First-principles data

Task: estimate the AM05 result for MgZr3Ir2NiGa2 (space group Amm2).
Answer: calculated VBM–CBM gap 0.00 eV

Task: estimate the DFT-LDA result for C15 ZrCo2.
Answer: electronic DOS in a window of about ±0.2 eV centered on the Fermi energy 1.262 states/eV per atom

Task: estimate the HSE06 hybrid DFT result for Ag4MnNiGe2S8 (space group Amm2).
Answer: largest local magnetic moment (spin contribution) 4.391 Bohr magnetons

Task: estimate the DFT (PBEsol) result for AgScF4 (space group P4/mmm).
Answer: average volume per atom 12.5 Å3/atom

Task: estimate the SevenNet-l3i5 (machine-learned potential) result for RhCo3Ag3Cu (space group P-4m2) (-2.25% biaxial strain in the (110) plane).
Answer: E_strained − E_unstrained 9.478 meV/atom and half-trace of the in-plane stress tensor (compression negative) -4.689 GPa

Task: estimate the MACE-MPA-0 (machine-learned potential) result for MoRuIrO6 (space group P-3m1) (P-3m1 ordering, 33% unlike pairs) (remark: not the ground state).
Answer: average volume per atom 10.2 Å3/atom

Q: What does r2SCAN meta-GGA give for BaIrRhO6 (space group P-31m)?
A: The electronic DOS in a window of about ±0.4 eV centered on the Fermi energy is 0.566 states/eV per atom, the electron spin polarization in an energy window around E_F is -2.68 %, the largest local magnetic moment (spin contribution) is 0.087 Bohr magnetons and the relative energy E_rel (reference: P312 ordering) is 19.95 meV/atom.

Measurements on unstrained W2B (I4/mcm) find a volume of 12.26 Å³/atom (diffraction).
Task: estimate the r2SCAN meta-GGA result for W2B (tungsten hemiboride) (space group I4/mcm) (-2.25% axial strain in the [001] direction).
Answer: average volume per atom 12.2 Å3/atom

Task: estimate the LDA (VWN) result for CrAu2 (space group I4/mmm) (+1.2% axial strain in the [001] direction).
Answer: electronic DOS in a window of about ±0.4 eV centered on the Fermi energy 0.727 states/eV per atom and largest local magnetic moment (spin contribution) 3.276 Bohr magnetons

Task: estimate the DFT (PBEsol) result for D03 Fe3Ge (nonmagnetic calculation).
Answer: electronic DOS in a window of about ±0.2 eV centered on the Fermi energy 3.099 states/eV per atom, average Fermi velocity 1.014 10⁵ m/s and total energy with respect to the ferromagnetically initialised solution 335.7 meV per Fe atom

Q: What does DFT (PBEsol) give for BaAg2SiTeS2Se (space group P1)?
A: The density is 5.446 g/cm³, the average nearest-neighbor distance ⟨d_NN⟩ is 2.424 angstrom, the lattice parameter a is 6.257 angstrom, the lattice parameter b is 6.341 angstrom, the lattice parameter c is 6.400 angstrom and the ⟨d⟩ from the Si site to its 4 NNs is 2.269 angstrom.

Task: estimate the SevenNet-l3i5 (machine-learned potential) result for Ti3Cr2 (space group I4/mmm).
Answer: formation energy from the elements -0.08 eV atom⁻¹

Q: What does DFT (PBEsol) give for Co3PO8 (space group R-3m) (under 20 GPa pressure)?
A: The average volume per atom is 8.6 Å3/atom.

Task: estimate the TM result for MgMn4Se2Te3 (space group I-4m2) (ferromagnetic).
Answer: largest local magnetic moment (spin contribution) 4.413 Bohr magnetons

Task: estimate the MS-B86bl result for LaMnAl6 (space group P4/mmm) (magnetic moments reversed on every other (110) plane).
Answer: net magnetic moment μ 0.00 μB per atom

Q: What does DFT (PBEsol) give for MgBi4O8 (space group P-1)?
A: The calculated lowest direct bandgap is 0.744 eV.